PBEsol run on ordered YFe2Sn0.5Si1.5 (Amm2, no. 38) (remark: doubtful: it relaxed to a cell whose proportions differ from the given one's by over 8%) finished: mean atomic volume = 15.5 Å^3/atom
HISS run on Y4C2SbP (P-6m2, no. 187) finished: mean atomic volume = 20.9 Å^3/atom
PBEsol run on B2CTe (I-42d, no. 122) finished: mean atomic volume = 11.3 Å^3/atom
SevenNet-0 (machine-learned potential) run on ordered Sc0.25In0.5Al0.25N (Pmm2, no. 25) finished: mean atomic volume = 11.7 Å^3/atom
rVV10 run on CuC2N2S2 (P-1) finished: mean atomic volume = 17.2 Å^3/atom [experiment: volume 17.25 Å³/atom (300 K, diffraction)]
PET-OMat-S (machine-learned potential) run on β-BeO, biaxially strained by -1% in the (110) plane finished: mean atomic volume = 7.2 Å^3/atom [experiment: unstrained BeO (P42/mnm): volume 6.97 Å³/atom (diffraction)]
LDA run on AuNCO (Cmcm, no. 63) (remark: doubtful: it relaxed to a cell whose proportions differ from the given one's by over 8%) finished: mean atomic volume = 13.9 Å^3/atom
TPSS run on ordered GaAs0.25Sb0.75 (Pmm2, no. 25) finished: mean atomic volume = 27.9 Å^3/atom
LDA run on InGeS3 (C2/m, no. 12) finished: mean atomic volume = 21.4 Å^3/atom
HSE06 run on Cs4Na2AsP (P-6m2) (remark: doubtful: it relaxed to a cell whose proportions differ from the given one's by over 8%) finished: mean atomic volume = 42.5 Å^3/atom
r2SCAN run on ZrRu2Ge (P4/mmm, no. 123) finished: mean atomic volume = 15.2 Å^3/atom
HSE06 run on L12 Cu3Fe (Pm-3m, no. 221) (remark: not the ground state) finished: mean atomic volume = 12.5 Å^3/atom